## CdZn$_{3}$Se$_{4}$ (P-4m2, No. 115)
DFT-r2SCAN results
calculated minimum direct band gap: 1.551 eV
expt.: CdZn3Se4 (alloy, F-43m): band gap 2.46 eV (film, 15 K, photoluminescence)

## columbium (Im-3m, No. 229), under uniaxial strain of -3% in the [001] direction
DFT-r2SCAN results
average DOS within approximately ±0.2 eV of the Fermi level: 1.483 states/eV per atom
Fermi-surface average of v$_{F}$: 5.619 10⁵ m/s
strain energy per atom: 7.114 meV/atom
uniaxial tensile stress (negative in compression): -4.055 GPa

## C10H22 (P-1), at 2 GPa
mBJ results
remark: doubtful
harmonic mean of the directional hole effective masses: 4.088 m_e

## Ga$_{3}$Al$_{3}$As$_{2}$Sb$_{4}$ (P3m1, No. 156), under biaxial strain of -2.4% in the (10-10) plane
PET-OMat-S+D3(BJ) (machine-learned potential) results
cell volume per atom: 26.2 Å^3/atom

## YPd$_{5}$Se (P4/mmm, No. 123), under uniaxial strain of +3% in the [001] direction
DFT-PBEsol results
R(589 nm): 55.20 %
index of refraction n for 589 nm light: 3.451
optical extinction coefficient at a wavelength of 589 nm: 3.317
index of refraction n for 193 nm light: 1.347
optical extinction coefficient at a wavelength of 193 nm: 1.694

## BaAgSi$_{6}$ (P4/mmm, No. 123)
PET-OMat-S (machine-learned potential) results
G$_{VRH}$: 21.62 GPa
Hill Young's modulus E$_{H}$: 58.57 GPa
C11: 104.5 GPa
C12: 53.78 GPa
C13: 41.60 GPa
C33: 120.5 GPa

## RuCoNi$_{2}$Si$_{8}$ (R-3m, No. 166), under uniaxial strain of -3% in the [1-100] direction
DFT-PBEsol results
strain averaged over the two transverse directions: 1.044 %

## Ga3Al3P4N2 (P3m1), -3.6% biaxial strain in the (11-20) plane, other dimensions held
PBE0 results
calculated energy band gap: 1.44 eV